{"compound": "Co₄ScSi", "space_group": "P6̄m2, #187", "system": "-2.4% biaxial strain parallel to (0001)", "method": "PBE", "a [Å]": 4.771, "c-axis lattice parameter [Å]": 3.859, "ρ_calc [g/cc]": 6.741, "average nearest-neighbor distance [Å]": 2.434, "smallest first-neighbour distance of cobalt [Å]": 2.370, "maximum distance from Co to its first-shell neighbors [Å]": 2.387}
{"compound": "TaSi2C3", "space_group": "P3m1", "system": "-0.8% biaxial strain in the (0001) plane", "method": "r2SCAN", "a [Å]": 3.147, "c-axis lattice parameter [Å]": 16.06, "ρ_calc [g/cc]": 6.588, "average nearest-neighbor distance [Å]": 1.933, "smallest first-neighbour distance of tantalum [Å]": 2.027, "maximum distance from Ta to its first-shell neighbors [Å]": 2.157}
{"compound": "AlCoLa₂O₆", "space_group": "P4/mmm, #123", "system": "at 5 GPa", "method": "PBE", "density of states N(E) averaged over approximately EF ± 0.2 eV [states/eV per atom]": 0.310, "spin polarization P close to the Fermi level [%]": -65.15, "maximum spin magnetic moment on a single atom [μB]": 0.538}
{"compound": "ZnCdS₂", "space_group": "P3m1, #156", "system": "uniaxial strain ∥ [0001]: -1%", "method": "Stillinger-Weber (force field)", "strain energy per atom [meV/atom]": 0.787, "uniaxial stress (+ tensile, − compressive) [GPa]": -1.131}
{"compound": "AlGa₃N₄", "space_group": "Amm2, #38", "system": "uniaxial strain ∥ [010]: +2%", "method": "PBE", "conduction-band effective mass [m_0]": 0.20}
{"compound": "Al2GeSiO7", "space_group": "Cm", "system": "-1.5% biaxial strain in the (001) plane", "method": "HSE06@PBE", "calculated band-gap energy [eV]": 5.61}
{"compound": "manganese thiochromite", "space_group": "C2/m, #12", "system": "uniaxial strain ∥ [010]: -1.2%", "method": "PW91+U", "net magnetic moment μ [μ_B/atom]": 0.14, "experiment": "unstrained MnCr2S4 (Fd-3m): saturation moment per atom = 0.1757 μB (single crystal, 1.8 K, SQUID magnetometry)"}
{"compound": "beta-Ge3N4", "space_group": "P63/m", "method": "vdW-DF-cx", "calculated min. direct gap [eV]": 2.081}
{"compound": "Sn₄Pd", "space_group": "Ccce, #68", "system": "uniaxial strain ∥ [001]: -1%", "method": "r2SCAN", "volume [Å3/atom]": 24.1, "experiment": "unstrained Sn4Pd (Ccce): volume = 23.55 Å³/atom (diffraction)"}
{"compound": "LiInO2", "space_group": "P-6m2", "method": "MACE-MPA-0 (machine-learned potential)", "volume [Å3/atom]": 12.8}
{"compound": "ZnCdMg₂Te₄", "space_group": "P3m1, #156", "system": "ordered P3m1 structure with 30% unlike-atom pairs", "method": "r2SCAN", "remark": "doubtful: it includes the strain energy of another functional's geometry", "E_rel (reference: P3m1 ordering, 20% unlike pairs) [meV/atom]": 0.935}
{"compound": "MgGe₂ZrO₅", "space_group": "P3m1, #156", "system": "+0.75% biaxial strain parallel to (0001)", "method": "rVV10", "hole effective mass (harmonic mean over directions) [m_0]": 4.766, "strain energy per atom [meV/atom]": 1.309, "average in-plane stress (tensile positive) [GPa]": 1.783}
{"compound": "Ni₂BaP₂O₈", "space_group": "R3̄, #148", "system": "+1% biaxial strain parallel to (101̄0)", "method": "vdW-DF-cx", "net magnetic moment μ [μ_B/atom]": 0.00}
{"compound": "SnGe₇", "space_group": "R3, #146", "system": "(0001) in-plane biaxial strain of +3.6%, no out-of-plane cell relaxation", "method": "SCAN", "density of states N(E) averaged over approximately EF ± 0.2 eV [states/eV per atom]": 0.272}
{"compound": "ZnMgO₂", "space_group": "Pmn2₁, #31", "system": "-0.5% biaxial strain parallel to (001)", "method": "PBEsol", "frequency of the lowest Γ-point optical mode (negative values denote imaginary frequencies) [cm⁻¹]": 70.33, "average ε∞": 3.686, "n_avg (long-wavelength limit, mean over directions)": 1.920}
{"compound": "Mg4SSe3", "space_group": "Pm", "method": "PBEsol", "calculated band-gap energy [eV]": 2.67}
{"compound": "WSeTe", "system": "2D sheet, +2.4% in-plane biaxial strain", "method": "rev-vdW-DF2", "remark": "doubtful", "E_vac − E_VBM [eV]": 5.47}
{"compound": "MoTiN₂F₄", "space_group": "Amm2, #38", "method": "PET-MAD-S 1.6+D3(BJ) (machine-learned potential)", "remark": "without LO-TO splitting", "ω_max(Γ) [cm⁻¹]": 1101}
{"compound": "Ge2SSe3", "space_group": "C2", "system": "-1.2% biaxial strain in the (001) plane", "method": "PBEsol", "hole effective mass (harmonic mean over directions) [m_0]": 0.441, "strain energy per atom [meV/atom]": 0.974, "average in-plane stress (tensile positive) [GPa]": -0.459}
{"compound": "HfZrPbCaO₆", "space_group": "I4̄, #82", "method": "MACE-MPA-0+D3(BJ) (machine-learned potential)", "formation energy [eV/atom]": -3.11}
{"compound": "AlIn₃P₂As₂", "space_group": "Pmm2, #25", "system": "(001) in-plane biaxial strain of +3%, no out-of-plane cell relaxation", "method": "PBE", "strain energy per atom [meV/atom]": 18.16, "average in-plane stress (tensile positive) [GPa]": 3.455}
{"compound": "Cu2NF", "space_group": "P-4m2", "system": "at 10 GPa", "method": "r2SCAN+rVV10", "density of states N(E) averaged over approximately EF ± 0.2 eV [states/eV per atom]": 0.293, "mean magnitude of the group velocity on the Fermi surface [10⁵ m/s]": 3.770}
{"compound": "V3Pb", "space_group": "P63/mmc", "system": "on the lattice of V3Sn", "method": "rSCAN", "density of states N(E) averaged over approximately EF ± 0.2 eV [states/eV per atom]": 1.172}
{"compound": "Ga2AlN3", "space_group": "P63mc", "method": "PBEsol", "calculated band-gap energy [eV]": 2.49, "experiment": "Ga2AlN3 (alloy, P63mc): band gap = 4.09 eV (film, photoluminescence peak)"}